Simulation summary

crystal & symmetry & functional & remark & highest optical phonon frequency at Γ [cm-1] & experiment \\
\hline
GaAsO4 & C2221 & r²SCAN & without LO-TO splitting & 955 & - \\
Ga3AlN4 & Cm & r²SCAN & without LO-TO splitting & 712 & - \\
delta-ATH & - & r²SCAN & without LO-TO splitting & 3603 & Al(OH)3 (gibbsite, P21/c): highest zone-centre phonon 3620 cm⁻¹ (powder, infrared spectroscopy) \\
Na$_{2}$Ta$_{2}$(P$_{2}$O$_{7}$)$_{3}$ & P6$_{3}$/m, No. 176 & r²SCAN & without LO-TO splitting & 1339 & - \\
tellurium(IV) oxide & C2, No. 5 & r²SCAN & without LO-TO splitting & 782 & TeO2 (P41212): highest zone-centre phonon 786 cm⁻¹ (at 85 K, by Raman scattering, on a single crystal) \\
half-Heusler ScPdSb & F-43m, No. 216 & r²SCAN & without LO-TO splitting & 213 & - \\
Pr(SO$_{4}$)(OH) & P2$_{1}$/c, No. 14 & r²SCAN & without LO-TO splitting & 3686 & - \\
lithium hexahydridoplatinate(IV) & Fm-3m, No. 225 & r²SCAN & without LO-TO splitting & 2213 & - \\
NiAl$_{2}$GeO$_{6}$ & R3, No. 146 & r²SCAN+U & without LO-TO splitting & 737 & - \\
triclinic potassium gadolinium double molybdate & - & r²SCAN & without LO-TO splitting & 974 & - \\
BaI$_{2}$·2H$_{2}$O & C2/c, No. 15 & r²SCAN & without LO-TO splitting & 3560 & - \\
BiFePtO$_{6}$ & P-31c, No. 163 & r²SCAN+U & without LO-TO splitting & 599 & - \\
dithallium chromate & C2/m, No. 12 & r²SCAN & without LO-TO splitting & 920 & - \\
Nd$_{3}$FeGaS$_{7}$ & P6$_{3}$, No. 173 & r²SCAN & without LO-TO splitting & 381 & - \\
potassium tetraselenoantimonate & R3c, No. 161 & r²SCAN+rVV10 & without LO-TO splitting & 260 & - \\
Li$_{2}$CeP$_{2}$ & P-3m1, No. 164 & r²SCAN & without LO-TO splitting & 364 & - \\
magnesium wolframate & C2/c, No. 15 & r²SCAN & has imaginary modes; without LO-TO splitting & 902 & MgWO4 (P2/c): highest zone-centre phonon 917 cm⁻¹ (Raman spectroscopy) \\
HgCd$_{4}$Se$_{5}$ & R3m, No. 160 & r²SCAN+rVV10 & without LO-TO splitting & 199 & - \\
Ca3NiTiO6 & R-3c & r²SCAN+U & without LO-TO splitting & 705 & - \\
SrCaCrF$_{7}$ & Pnma, No. 62 & r²SCAN+U & without LO-TO splitting & 606 & - \\
dirubidium hexafluoromanganate & P6$_{3}$mc, No. 186 & r²SCAN+U & without LO-TO splitting & 665 & Rb2MnF6 (Fm-3m): highest zone-centre phonon 630 cm⁻¹ (powder, infrared absorption in Nujol mull) \\
RuSeS & Pmn2$_{1}$, No. 31 & r²SCAN & without LO-TO splitting & 396 & - \\
Na$_{5}$Er$_{4}$Si$_{4}$O$_{16}$F & I-4, No. 82 & r²SCAN & without LO-TO splitting & 984 & - \\
CrN2 & P-6m2 & r²SCAN & without LO-TO splitting & 1157 & - \\
V3N2 & R-3c & r²SCAN & without LO-TO splitting & 648 & - \\
Rb6O2Se & P31m & r²SCAN+rVV10 & without LO-TO splitting & 269 & - \\
orthorhombic manganese germanium nitride & - & r²SCAN & without LO-TO splitting & 770 & - \\
CsHf$_{2}$Br$_{9}$ & P2/c, No. 13 & r²SCAN+rVV10 & without LO-TO splitting & 244 & - \\
CaFe2O4-type strontium scandate & - & r²SCAN & without LO-TO splitting & 644 & - \\
BaFe$_{2}$(SeO$_{3}$)$_{4}$ & P2/c, No. 13 & r²SCAN+U & without LO-TO splitting & 849 & - \\
Eu4As2O & I4/mmm & r²SCAN+rVV10 & without LO-TO splitting & 367 & - \\
Co$_{2}$GeF$_{8}$ & P-1, No. 2 & r²SCAN+U & without LO-TO splitting & 653 & - \\